Simulation summary

Within PET-MAD-S 1.6 (machine-learned potential), CNRuTi in R3m, #160 (remark: without LO-TO splitting) is found to have a highest Γ-point phonon frequency of 632 cm-1.
LaO$_3$Y in P3m1, #156 was studied in optB88-vdW (remark: without LO-TO splitting), where its highest Γ-point phonon frequency equals 490 cm-1.
w-BN in P63mc was studied in DFT (r2SCAN) (remark: without LO-TO splitting), where its highest Γ-point phonon frequency equals 1145 cm-1. As measured, BN (hexagonal, AA' stacking, P63/mmc) has a highest zone-centre phonon of 1366 cm⁻¹ (Raman spectroscopy).
Within DFT (PBEsol), CsF$_3$Mg in Pm$\bar{3}$m, #221 ((001) biaxial strain, ε$_∥$ = +2.4%, ε$_⊥$ = 0) (remark: without LO-TO splitting) is found to have a highest Γ-point phonon frequency of 303 cm-1.
Within SevenNet-0 (machine-learned potential), MnPtCoNi5 in Pmmm (remark: without LO-TO splitting) is found to have a highest Γ-point phonon frequency of 270 cm-1.
Within MACE-MPA-0+D3(BJ) (machine-learned potential), Mg$_2$STe in P3m1, #156 (biaxial ε$_∥$ = +1%, (11$\bar{2}$0) plane) (remark: without LO-TO splitting) is found to have a highest Γ-point phonon frequency of 331 cm-1.
MoNbRu$_2$ in P4/mmm, #123 (biaxial ε$_∥$ = -0.75%, (100) plane) was studied in PET-OMAD-S (machine-learned potential) (remark: without LO-TO splitting), where its highest Γ-point phonon frequency equals 214 cm-1.
C$_3$Ge$_2$Pb in P3m1, #156 (in the PbSi$_2$C$_3$ lattice) was studied in DFT (PBEsol) (remark: doubtful; without LO-TO splitting), where its highest Γ-point phonon frequency equals 835 cm-1.
Within PET-OMat-S (machine-learned potential), rhombohedral Sb in R-3m (+2.25% shear strain between [0001] and [1-100]) (remark: without LO-TO splitting) is found to have a highest Γ-point phonon frequency of 149 cm-1. Experiment gives unstrained Sb (rhombohedral beta-phase (grey arsenic type), R-3m) a highest zone-centre phonon of 149.2 cm⁻¹ (Raman spectroscopy).
AsNb$_3$P$_2$ in Imm2, #44 was studied in PET-OMat-S (machine-learned potential) (remark: without LO-TO splitting), where its highest Γ-point phonon frequency equals 363 cm-1.
ClCuPSb in P3m1, #156 was studied in MACE-MPA-0+D3(BJ) (machine-learned potential) (remark: without LO-TO splitting), where its highest Γ-point phonon frequency equals 241 cm-1.
Al$_3$Pt$_2$ in P$\bar{3}$m1, #164 was studied in EAM (force field) (remark: without LO-TO splitting), where its highest Γ-point phonon frequency equals 313 cm-1.
Hf$_2$O$_6$Sn in Immm, #71 was studied in SevenNet-0 (machine-learned potential) (remark: without LO-TO splitting), where its highest Γ-point phonon frequency equals 644 cm-1.
Cs2PtAuF6 in Fm-3m was studied in CHGNet 0.3.0 (machine-learned potential) (remark: without LO-TO splitting), where its highest Γ-point phonon frequency equals 531 cm-1.
Within DFT (PBE), Cl$_3$RbV in P6$_3$/mmc, #194 (remark: without LO-TO splitting) is found to have a highest Γ-point phonon frequency of 324 cm-1.
CCa$_2$PY in P4/mmm, #123 was studied in PET-OMAD-S (machine-learned potential) (remark: without LO-TO splitting), where its highest Γ-point phonon frequency equals 427 cm-1.
Within DFT (LDA), TiW in Cmmm, #65 (remark: without LO-TO splitting) is found to have a highest Γ-point phonon frequency of 244 cm-1.
SbScSe$_3$ in R3m, #160 was studied in PET-OMAD-S (machine-learned potential) (remark: without LO-TO splitting), where its highest Γ-point phonon frequency equals 264 cm-1.
BiBr$_6$Cs$_2$Li in Fm$\bar{3}$m, #225 (uniaxial strain ε = -1% along [111]) was studied in DFT (PBEsol) (remark: without LO-TO splitting), where its highest Γ-point phonon frequency equals 209 cm-1.
Within AM05, Cl$_5$Li$_2$Na$_3$ in C2/m, #12 (remark: without LO-TO splitting) is found to have a highest Γ-point phonon frequency of 288 cm-1.
Within DFT (PBE), wurtzite MgTe ((0001) biaxial strain, ε$_∥$ = +2%, ε$_⊥$ = 0) (remark: without LO-TO splitting) is found to have a highest Γ-point phonon frequency of 242 cm-1.
Within EAM (force field), B2 AlNi in Pm$\bar{3}$m, #221 ((111) biaxial strain, ε$_∥$ = +1.6%, ε$_⊥$ = 0) (remark: without LO-TO splitting) is found to have a highest Γ-point phonon frequency of 319 cm-1.
O$_6$SbSn$_2$Ta in I4/m, #87 was studied in SevenNet-0 (machine-learned potential) (remark: without LO-TO splitting), where its highest Γ-point phonon frequency equals 695 cm-1.
zinc blende CdTe in F$\bar{4}$3m, #216 (biaxial ε$_∥$ = -1.5%, (001) plane) was studied in PBEsol+D3 (remark: without LO-TO splitting), where its highest Γ-point phonon frequency equals 155 cm-1. Measurements on unstrained CdTe (F-43m) find a highest zone-centre phonon of 141 cm⁻¹ (Raman scattering).